Calculated properties

Measurements on bulk BiClO2Sr (Cmcm) find a band gap of 3.5 eV (powder). A (100)-oriented surface of BiClO₂Sr (Cmcm, No. 63) (t_film = 11.4 Å) was studied in PBE0, where its theoretical smallest direct gap equals 3.582 eV. Mg2CuZnO4 (Pmmm) was studied in GGA-PBE, where its density of states within about 0.4 eV of the Fermi level equals 0.325 states/eV per atom. Within GGA-PBEsol, the (11-20) surface of PdNiIn3 (P3m1) (4.4 Å film) is found to have a mean distance to the nearest neighbour of 2.670 Å, a distance between the film's outermost nuclei of 2.668 Å and a shortest distance between two atoms of 2.641 Å. A (11-20)-oriented surface of AsGa₃PSb (P3m1, No. 156) (t_film = 6.1 Å) was studied in PET-OMat-S (machine-learned potential), where its surface energy equals 0.51 J/m². CHf₃N₂ (I4/mmm, No. 139) was studied in PET-OMAD-S (machine-learned potential), where its volume equals 11.7 Å³ per atom. Within PET-MAD-S 1.6+D3(BJ) (machine-learned potential), ordered ZnSe₀.₄Te₀.₆ (R3m, No. 160) is found to have a shear modulus (Hill average) of 26.99 GPa, a Young's modulus (Hill average) of 69.34 GPa, an elastic constant C11 of 94.34 GPa, an elastic constant C12 of 35.35 GPa, an elastic constant C13 of 29.82 GPa and an elastic constant C33 of 104.3 GPa. Within DFT-LDA, C₃GeSi₃Sn (P3m1, No. 156) is found to have a density of states within about 0.2 eV of the Fermi level of 0.138 states/eV per atom. A (001)-oriented surface of Bi₂In₂Ni₃ (C2/m, No. 12) (t_film = 10.5 Å) was studied in r²SCAN+SOC, where its work function equals 3.92 eV. Within GGA-PBEsol, Se substituting for Sb in MgAgSb (I-4m2) (under +1.2% of biaxial strain in the (001) plane, 1 in 8) is found to have a substitution energy of -0.01 eV. Within r²SCAN, a neutral Ga interstitial in In2GaAlN4 (I-4) (32-atom cell, from the pure elements) (remark: doubtful: it includes the strain energy of another functional's geometry) is found to have a formation energy of 6.34 eV. C₄Si₃Ta (P3m1, No. 156) was studied in PET-OMat-S (machine-learned potential), where its volume equals 11.4 Å³ per atom. A (010)-oriented surface of ordered PtGe₀.₅Si₀.₅ (Pmc2₁, No. 26) (t_film = 12.1 Å) was studied in WC (remark: doubtful: it includes the strain energy of another functional's geometry), where its surface energy equals 1.90 J/m².